Within r2SCAN, CsRe(PO4)2 in P-3 is found to have a largest local moment of 0.93 Bohr magnetons, a magnetization of 0.00 T and an E(lowest non-FM order) − E(FM) of -1 meV per magnetic atom.

CrO2H in R-3m was studied in r2SCAN+U, where its largest local moment equals 2.44 Bohr magnetons, its magnetization equals 0.00 T and its E(lowest non-FM order) − E(FM) equals -8 meV per magnetic atom.

As measured, NaNiO2 (monoclinic Jahn-Teller distorted layered structure, C2/m) has an ordered moment of 1 μB (powder, for Ni, neutron diffraction). Within r2SCAN+U, sodium nickel oxide in P2/c is found to have a largest local moment of 1.67 Bohr magnetons, a magnetization of 0.00 T and an E(lowest non-FM order) − E(FM) of -2 meV per magnetic atom.

Mn3FeIr6 in I4/mmm was studied in r2SCAN (remark: the magnetic order is undecided), where its largest local moment equals 3.49 Bohr magnetons, its magnetization equals 0.27 T, its abs(P(EF)) equals 13 % and its E(lowest non-FM order) − E(FM) equals -281 meV per magnetic atom.

Measurements on Sr2Fe2O5 (Pnma) find an ordered moment of 4.5 μB (for Fe, 77 K). Within r2SCAN+U, Sr2Fe2O5 in Fdd2 is found to have a largest local moment of 3.76 Bohr magnetons, a magnetization of 0.00 T and an E(lowest non-FM order) − E(FM) of -98.6 meV per magnetic atom.

Within r2SCAN, VWC2 in P3m1 (remark: the magnetic order is undecided) is found to have a largest local moment of 0.40 Bohr magnetons, a magnetization of 0.06 T, an abs(P(EF)) of 37 % and an E(lowest non-FM order) − E(FM) of 0.0 meV per magnetic atom.

Mn3VF8 in P2 was studied in r2SCAN+U, where its largest local moment equals 4.26 Bohr magnetons, its magnetization equals 0.15 T and its E(lowest non-FM order) − E(FM) equals -14 meV per magnetic atom.

Gd2Cr3Pt15 in R-3m was studied in r2SCAN, where its largest local moment equals 7.00 Bohr magnetons, its magnetization equals 0.00 T, its abs(P(EF)) equals 0.0 % and its E(lowest non-FM order) − E(FM) equals -23 meV per magnetic atom.

Ra2Cu3O4Br2 in I4/mmm was studied in rev-vdW-DF2 (remark: the magnetic order is undecided), where its largest local moment equals 0.33 Bohr magnetons, its magnetization equals 0.03 T, its abs(P(EF)) equals 52 % and its E(lowest non-FM order) − E(FM) equals 0.0 meV per magnetic atom.

Within r2SCAN, BaCo(CO3)2 in R-3 is found to have a largest local moment of 2.59 Bohr magnetons, a magnetization of 0.00 T and an E(lowest non-FM order) − E(FM) of -13 meV per magnetic atom.

Within r2SCAN, MnGaAl in P4/nmm is found to have a largest local moment of 2.58 Bohr magnetons, a magnetization of 0.00 T, an abs(P(EF)) of 0.0 % and an E(lowest non-FM order) − E(FM) of -25 meV per magnetic atom.

Within r2SCAN, Li2Mn2OSe2 in I4/mmm is found to have a largest local moment of 3.95 Bohr magnetons, a magnetization of 0.00 T and an E(lowest non-FM order) − E(FM) of -156.4 meV per magnetic atom.

Within r2SCAN, K17Pb2 in C2/m is found to have a largest local moment of 0.14 Bohr magnetons, a magnetization of 0.00 T and an abs(P(EF)) of 7 %.

Within r2SCAN+U, LiFeNbO4 in Imm2 is found to have a largest local moment of 3.42 Bohr magnetons, a magnetization of 0.00 T and an E(lowest non-FM order) − E(FM) of -35.1 meV per magnetic atom.

In experiments on CdVO3 (Pnma), the net moment is 0.2 μB/atom (roughly, at 2 K, by SQUID magnetometry, on a polycrystal). Within r2SCAN, CdVO3 in R-3c is found to have a largest local moment of 0.85 Bohr magnetons, a magnetization of 0.22 T, an abs(P(EF)) of 100 % and an E(lowest non-FM order) − E(FM) of 4 meV per magnetic atom.

ScCrC2 in P63/mmc was studied in r2SCAN, where its largest local moment equals 1.20 Bohr magnetons, its magnetization equals 0.00 T, its abs(P(EF)) equals 0.0 % and its E(lowest non-FM order) − E(FM) equals -70 meV per magnetic atom.

Ni7O8 in C2/m was studied in PBE+U (remark: the magnetic order is undecided), where its largest local moment equals 1.67 Bohr magnetons, its magnetization equals 0.62 T, its abs(P(EF)) equals 100 % and its E(lowest non-FM order) − E(FM) equals -15 meV per magnetic atom.

Within r2SCAN, FeSnGe in P4/mbm is found to have a largest local moment of 2.32 Bohr magnetons, a magnetization of 0.00 T, an abs(P(EF)) of 0.0 % and an E(lowest non-FM order) − E(FM) of -62.4 meV per magnetic atom.

Within PBE, Na2Ge in P4/nmm is found to have a largest local moment of 0.17 Bohr magnetons, a magnetization of 0.05 T, an abs(P(EF)) of 32 % and an E(lowest non-FM order) − E(FM) of 4 meV per magnetic atom.

Within r2SCAN, EuPdSi in I41md is found to have a largest local moment of 6.73 Bohr magnetons, a magnetization of 0.00 T, an abs(P(EF)) of 0.0 % and an E(lowest non-FM order) − E(FM) of -11 meV per magnetic atom.

Within r2SCAN, MnPSe4 in I-4 is found to have a largest local moment of 3.85 Bohr magnetons, a magnetization of 0.29 T, an abs(P(EF)) of 100 % and an E(lowest non-FM order) − E(FM) of 10.8 meV per magnetic atom.

BaCaMn2O6 in P-62c was studied in r2SCAN+U, where its largest local moment equals 2.54 Bohr magnetons, its magnetization equals 0.00 T and its E(lowest non-FM order) − E(FM) equals -62 meV per magnetic atom.

Ti2Fe2NiSi in Ama2 was studied in r2SCAN, where its largest local moment equals 2.20 Bohr magnetons, its magnetization equals 0.36 T, its abs(P(EF)) equals 44 % and its E(lowest non-FM order) − E(FM) equals 10.1 meV per magnetic atom.

rhenium hexafluoride in I4/m was studied in r2SCAN (remark: the magnetic order is undecided), where its largest local moment equals 0.43 Bohr magnetons, its magnetization equals 0.10 T and its E(lowest non-FM order) − E(FM) equals 0.0 meV per magnetic atom.

Mn2MoN3 in P63/mmc was studied in r2SCAN, where its largest local moment equals 3.41 Bohr magnetons, its magnetization equals 0.00 T, its abs(P(EF)) equals 0.0 % and its E(lowest non-FM order) − E(FM) equals -197 meV per magnetic atom.

Within LDA, Lu3FeIr5 in Imma is found to have a largest local moment of 1.94 Bohr magnetons, a magnetization of 0.00 T, an abs(P(EF)) of 0.0 % and an E(lowest non-FM order) − E(FM) of -32 meV per magnetic atom.

BaMoO3 in C2/c was studied in r2SCAN+U, where its largest local moment equals 1.03 Bohr magnetons, its magnetization equals 0.00 T and its E(lowest non-FM order) − E(FM) equals -135 meV per magnetic atom.

Cs7Fe4As4Br5 in P4/mmm was studied in r2SCAN, where its largest local moment equals 2.96 Bohr magnetons, its magnetization equals 0.00 T, its abs(P(EF)) equals 0.0 % and its E(lowest non-FM order) − E(FM) equals -389 meV per magnetic atom.

Cr2V3I12 in C2/m was studied in r2SCAN+rVV10, where its largest local moment equals 3.05 Bohr magnetons, its magnetization equals 0.31 T and its E(lowest non-FM order) − E(FM) equals 2 meV per magnetic atom.

GdCd2 in P6/mmm was studied in r2SCAN, where its largest local moment equals 7.36 Bohr magnetons, its magnetization equals 1.22 T, its abs(P(EF)) equals 26 % and its E(lowest non-FM order) − E(FM) equals 22 meV per magnetic atom.

Within PBE, Ba2Eu2Hf3O10 in I4/mmm is found to have a largest local moment of 6.58 Bohr magnetons, a magnetization of 0.64 T and an E(lowest non-FM order) − E(FM) of 0.0 meV per magnetic atom.

Mg8Mn3O11 in R-3m was studied in r2SCAN+U, where its largest local moment equals 4.24 Bohr magnetons, its magnetization equals 0.00 T and its E(lowest non-FM order) − E(FM) equals -48 meV per magnetic atom.